Simulation summary

Formula; Symmetry; Case; Method; Remark; Result; measured
Ag2AlPd2; I4/mmm, #139; -; PET-OMat-S (machine-learned potential); -; mean atomic volume 16.0 A^3/atom; -
As2KRbZn2; P-3m1, #164; -; GGA-PBEsol; -; calculated lowest direct bandgap 0.351 eV; -
Ni9Fe2Sn; Immm; -; GGA-PBEsol; -; "ρ 9.369 g/cm3; average distance from each atom to its closest neighbor 2.426 Å; lattice constant a 3.550 Å; lattice parameter b 7.097 Å; c-axis lattice parameter 10.68 Å; mean Sn–neighbor distance (12 nearest neighbors) 2.580 Å"; -
As2SSc3; Immm, #71; -1% biaxial strain in the (100) plane; r2SCAN meta-GGA; -; "E_strain 2.507 meV/atom; ⟨σ_∥⟩ (tension positive) -2.085 GPa"; -
CNNbTi; P-6m2, #187; on the lattice of NbMoCN; r2SCAN meta-GGA; -; "average distance from each atom to its closest neighbor 2.200 Å; average Ti-site bond length (6 nearest neighbors) 2.168 Å"; -
ordered GeS1.5Se0.5; Pm, #6; -; RPA@r²SCAN; -; formation enthalpy -0.31 eV per atom; -
HfZrSe2Te2; C2/m; -0.8% biaxial strain in the (100) plane; rev-vdW-DF2; -; density of states N(E) averaged over approximately E_F ± 0.2 eV 0.163 states/eV per atom; -
ThTlInF6; P-6; -; DD-PBE0; -; calculated energy gap 4.34 eV; -
Ca2LaTaO6; C2/m; -; r2SCAN meta-GGA; -; average Ca-site bond length (5 nearest neighbors) 2.384 Å; -
HfW2C3; P-3m1; -; GGA-PBEsol; -; "density of states N(E) averaged over approximately E_F ± 0.2 eV 0.441 states/eV per atom; Hill-averaged shear modulus G_H 189.6 GPa; E_VRH 479.9 GPa; C11 593.1 GPa; C12 174.6 GPa; C13 251.0 GPa"; -
AlNi2Ru3; P3m1, #156; -; BEEF-vdW; -; formation enthalpy -0.10 eV per atom; -
AgMn3N; P-4m2, #115; -; r2SCAN meta-GGA; -; magnetic moment per atom 0.00 Bohr magnetons per atom; -
Na2SiSrTe4; I-42m, #121; -; HSE06 hybrid DFT; -; "calculated lowest direct bandgap 1.853 eV; hole effective mass m_h* harmonically averaged over directions 0.681 m0"; -
Al5As4Sb; Imm2; -; MN15; -; calculated energy gap 2.83 eV; -
CuPt2Y2; Immm, #71; -; BEEF-vdW; -; mean atomic volume 20.7 A^3/atom; -
TiPdS2; P-6m2; -; GGA-PBEsol; -; "⟨ρλ⟩ (orientational average) 13.77 10⁻¹⁶ Ω m²; ρ_0λ within the basal plane 16.59 10⁻¹⁶ Ω m²; c-axis resistivity–mean free path product 10.28 10⁻¹⁶ Ω m²; Poisson's ratio (Hill) 0.343; longitudinal wave speed c_L in a polycrystal 5.336 km s⁻¹; polycrystalline shear wave velocity 2.606 km s⁻¹"; -
alpha-GeTe; R3m, #160; +0.5% biaxial strain in the (0001) plane; PET-MAD-S 1.6 (machine-learned potential); -; "lattice thermal conductivity (κ_xx + κ_yy + κ_zz)/3 at room temperature 3.934 W/m-K; κ_L (⊥ c, 300 K) 4.634 W/m-K; lattice contribution to the c-axis thermal conductivity at room temperature 2.535 W/m-K; lattice thermal conductivity (κ_xx + κ_yy + κ_zz)/3 at room temperature with one isotope per element 4.066 W/m-K"; "GeTe (rhombohedral, R3m): thermal conductivity 3.37 W/(m K) (polycrystal, 7.8e+20 carriers per cm³, 298 K, lattice part); unstrained GeTe (R3m): thermal conductivity 4.4 W/(m K), thermal conductivity 2.04 W/(m K) (lattice part)"
In2GaAlSb2P2; P1; -; GGA-PBEsol; -; formation enthalpy -0.20 eV per atom; -
PtSr2Zn; R3m, #160; -; GGA-PBEsol; -; "lowest zone-center optical phonon frequency (negative if imaginary) 76.43 cm^-1; ρ_ph(300 K) in the ab plane 16.79 μΩ cm; c-axis ρ_e-ph at room temperature 18.39 μΩ cm; λ 0.197; 300 K electron mean free path 12.90 nm"; -
AgAlSe4Si; I-4, #82; -; SCAN; -; calculated lowest direct bandgap 2.645 eV; -
AlO4ScZn; R3m, #160; -1.2% uniaxial strain along [0001]; GGA-PBEsol; -; mean atomic volume 10.7 A^3/atom; -
As4Ga3In2Sb; R3m, #160; -1% biaxial strain in the (0001) plane; PET-OMAD-S (machine-learned potential); -; lowest zone-center optical phonon frequency (negative if imaginary) 29.87 cm^-1; -
Fe4RuV; F-43m, #216; -; MACE-MPA-0 (machine-learned potential); -; lowest zone-center optical phonon frequency (negative if imaginary) 120.8 cm^-1; -
Ba3O4Pt; I4/mmm, #139; +1% biaxial strain in the (001) plane; DFT-LDA; -; calculated energy gap 1.76 eV; -
Ba10CaLa; I4/mmm; -; MACE-MPA-0 (machine-learned potential); -; mean atomic volume 57.6 A^3/atom; -
ordered PtS0.25Se1.75; P3m1, #156; -; rVV10; without LO-TO splitting; maximum zone-center phonon frequency (no LO-TO splitting) 285 cm^-1; -
α-Cl2Zn; -; -; r2SCAN meta-GGA; -; mean atomic volume 25.3 A^3/atom; Cl2Zn (P21/c): volume 25.33 Å³/atom (diffraction)
Ga4AlAs2Sb3; Cm; -; B3LYP; -; mean atomic volume 27.6 A^3/atom; -
AgAuTa; P4/nmm, #129; -; HSE06 hybrid DFT; -; calculated energy gap 0.00 eV; -
Zr2MoRh; P4/mmm; -; r2SCAN meta-GGA; -; intrinsic resistivity at 300 K 28.8 μΩ cm; -
B3W2; Imm2, #44; -; r2SCAN meta-GGA; -; mean atomic volume 9.7 A^3/atom; -
Al4SSb4Zn; R3m, #160; -; r2SCAN meta-GGA; -; hole effective mass m_h* harmonically averaged over directions 0.233 m0; -